{"formula": "Mn3Fe2Ge3", "sg": "P63/mcm", "xc": "r2SCAN meta-GGA", "site magnetic moment (max.) [μ_B]": 3.47, "magnetic polarization J [T]": 1.55, "unsigned degree of spin polarisation at EF [%]": 32, "ferromagnetic stabilization energy relative to the lowest competing magnetic order [meV per magnetic atom]": 33}
{"formula": "Zr5Co19P12", "sg": "P-62m", "xc": "r2SCAN meta-GGA", "site magnetic moment (max.) [μ_B]": 1.52, "magnetic polarization J [T]": 0.33, "unsigned degree of spin polarisation at EF [%]": 46, "ferromagnetic stabilization energy relative to the lowest competing magnetic order [meV per magnetic atom]": 16}
{"formula": "MnHf8Te6", "sg": "Pmmn", "xc": "r²SCAN+rVV10", "site magnetic moment (max.) [μ_B]": 2.82, "magnetic polarization J [T]": 0.00, "unsigned degree of spin polarisation at EF [%]": 0.00, "ferromagnetic stabilization energy relative to the lowest competing magnetic order [meV per magnetic atom]": -4}
{"formula": "MnFeAl", "sg": "P63/mmc", "xc": "r2SCAN meta-GGA", "site magnetic moment (max.) [μ_B]": 3.48, "magnetic polarization J [T]": 1.73, "unsigned degree of spin polarisation at EF [%]": 40, "ferromagnetic stabilization energy relative to the lowest competing magnetic order [meV per magnetic atom]": 27}
{"formula": "FeBeB", "sg": "Cmcm", "xc": "r2SCAN meta-GGA", "site magnetic moment (max.) [μ_B]": 1.57, "magnetic polarization J [T]": 0.00, "unsigned degree of spin polarisation at EF [%]": 0.00, "ferromagnetic stabilization energy relative to the lowest competing magnetic order [meV per magnetic atom]": -31}
{"formula": "ZnCoFe4O8", "sg": "R3m", "xc": "r²SCAN+U", "site magnetic moment (max.) [μ_B]": 3.97, "magnetic polarization J [T]": 1.01, "ferromagnetic stabilization energy relative to the lowest competing magnetic order [meV per magnetic atom]": -124, "experiment": "Co0.5Zn0.5Fe2O4 (alloy, Fd-3m): saturation moment per atom = 0.8286 μB (nanostructure, 4 K, VSM to 10 T)"}
{"formula": "FeTa2S6", "sg": "P1", "xc": "r²SCAN+U", "site magnetic moment (max.) [μ_B]": 3.51, "magnetic polarization J [T]": 0.00, "ferromagnetic stabilization energy relative to the lowest competing magnetic order [meV per magnetic atom]": -4}
{"formula": "henmilite (Ca2Cu[B(OH)4]2(OH)4)", "sg": "P-1", "xc": "r²SCAN+rVV10", "site magnetic moment (max.) [μ_B]": 0.66, "magnetic polarization J [T]": 0.00, "ferromagnetic stabilization energy relative to the lowest competing magnetic order [meV per magnetic atom]": -2}
{"formula": "ScCrTeO6", "sg": "P321", "xc": "HSE06 hybrid DFT", "remark": "the magnetic order is undecided", "site magnetic moment (max.) [μ_B]": 2.47, "magnetic polarization J [T]": 0.12, "ferromagnetic stabilization energy relative to the lowest competing magnetic order [meV per magnetic atom]": -3}
{"formula": "CuCr2O4", "sg": "I41/amd", "xc": "r²SCAN+U", "site magnetic moment (max.) [μ_B]": 2.42, "magnetic polarization J [T]": 0.82, "ferromagnetic stabilization energy relative to the lowest competing magnetic order [meV per magnetic atom]": -89.7, "experiment": "ordered moment = 2.61 μB (for Cr, the total of its ferrimagnetic and antiferromagnetic components, at 2 K, by neutron diffraction, on a powder), saturation moment per atom = 0.071 μB (tetragonally distorted normal spinel, approximate value)"}
{"formula": "MnVTe3", "sg": "P-31c", "xc": "r2SCAN meta-GGA", "site magnetic moment (max.) [μ_B]": 4.15, "magnetic polarization J [T]": 0.54, "unsigned degree of spin polarisation at EF [%]": 93, "ferromagnetic stabilization energy relative to the lowest competing magnetic order [meV per magnetic atom]": 32}
{"formula": "Heusler Co2TiSi", "xc": "r2SCAN meta-GGA", "site magnetic moment (max.) [μ_B]": 1.17, "magnetic polarization J [T]": 0.50, "unsigned degree of spin polarisation at EF [%]": 100, "ferromagnetic stabilization energy relative to the lowest competing magnetic order [meV per magnetic atom]": 144, "experiment": "net moment = 0.49 μB/atom (at 5 K, by SQUID magnetometry, on a polycrystal)"}
{"formula": "CuC4H4O4·H2O", "sg": "Pmn21", "xc": "r²SCAN+rVV10", "remark": "the magnetic order is undecided", "site magnetic moment (max.) [μ_B]": 0.69, "magnetic polarization J [T]": 0.08, "ferromagnetic stabilization energy relative to the lowest competing magnetic order [meV per magnetic atom]": 0.0}
{"formula": "HfCoGe", "sg": "Pnma", "xc": "r2SCAN meta-GGA", "site magnetic moment (max.) [μ_B]": 1.01, "magnetic polarization J [T]": 0.24, "unsigned degree of spin polarisation at EF [%]": 16, "ferromagnetic stabilization energy relative to the lowest competing magnetic order [meV per magnetic atom]": 7.4}
{"formula": "Fe4Co8Ga3Ge", "sg": "R-3m", "xc": "r2SCAN meta-GGA", "site magnetic moment (max.) [μ_B]": 2.99, "magnetic polarization J [T]": 1.35, "unsigned degree of spin polarisation at EF [%]": 40, "ferromagnetic stabilization energy relative to the lowest competing magnetic order [meV per magnetic atom]": 92}
{"formula": "Mn3CuAl4", "sg": "Pmmm", "xc": "r2SCAN meta-GGA", "site magnetic moment (max.) [μ_B]": 3.04, "magnetic polarization J [T]": 0.00, "unsigned degree of spin polarisation at EF [%]": 0.00, "ferromagnetic stabilization energy relative to the lowest competing magnetic order [meV per magnetic atom]": -6}
{"formula": "Mn3Pd12Cd", "sg": "P4/mmm", "xc": "r2SCAN meta-GGA", "remark": "the magnetic order is undecided", "site magnetic moment (max.) [μ_B]": 4.19, "magnetic polarization J [T]": 0.00, "unsigned degree of spin polarisation at EF [%]": 0.00, "ferromagnetic stabilization energy relative to the lowest competing magnetic order [meV per magnetic atom]": -5}
{"formula": "Ca4Mo3O10", "sg": "I4/mmm", "xc": "r2SCAN meta-GGA", "site magnetic moment (max.) [μ_B]": 0.76, "magnetic polarization J [T]": 0.00, "unsigned degree of spin polarisation at EF [%]": 0.00}
{"formula": "Fe6SiB2", "sg": "Immm", "xc": "r2SCAN meta-GGA", "site magnetic moment (max.) [μ_B]": 2.53, "magnetic polarization J [T]": 1.76, "unsigned degree of spin polarisation at EF [%]": 39, "ferromagnetic stabilization energy relative to the lowest competing magnetic order [meV per magnetic atom]": 95}
{"formula": "RaCaFe4O7", "sg": "Cc", "xc": "r²SCAN+U", "site magnetic moment (max.) [μ_B]": 3.68, "magnetic polarization J [T]": 0.00, "ferromagnetic stabilization energy relative to the lowest competing magnetic order [meV per magnetic atom]": -128}
{"formula": "Cd2MnTe3", "sg": "P3m1", "xc": "r²SCAN+rVV10", "site magnetic moment (max.) [μ_B]": 4.39, "magnetic polarization J [T]": 0.00, "ferromagnetic stabilization energy relative to the lowest competing magnetic order [meV per magnetic atom]": -44}
{"formula": "Ni3Ga", "sg": "Pm-3m", "xc": "r2SCAN meta-GGA", "site magnetic moment (max.) [μ_B]": 0.38, "magnetic polarization J [T]": 0.25, "unsigned degree of spin polarisation at EF [%]": 59, "ferromagnetic stabilization energy relative to the lowest competing magnetic order [meV per magnetic atom]": 29, "experiment": "Ni3Ga (Pm-3m): saturation moment per atom = 0.122 μB (doped with 1 at.% Fe; printed per Fe atom, magnetization)"}
{"formula": "AlCrSbO6", "sg": "P-421m", "xc": "r2SCAN meta-GGA", "remark": "the magnetic order is undecided", "site magnetic moment (max.) [μ_B]": 1.81, "magnetic polarization J [T]": 0.26, "ferromagnetic stabilization energy relative to the lowest competing magnetic order [meV per magnetic atom]": 0.0}
{"formula": "GdTiO3", "sg": "Pnma", "xc": "r2SCAN meta-GGA", "site magnetic moment (max.) [μ_B]": 6.80, "magnetic polarization J [T]": 1.19, "ferromagnetic stabilization energy relative to the lowest competing magnetic order [meV per magnetic atom]": -35, "experiment": "saturation moment per atom = 1.16 μB (at high field, magnetization)"}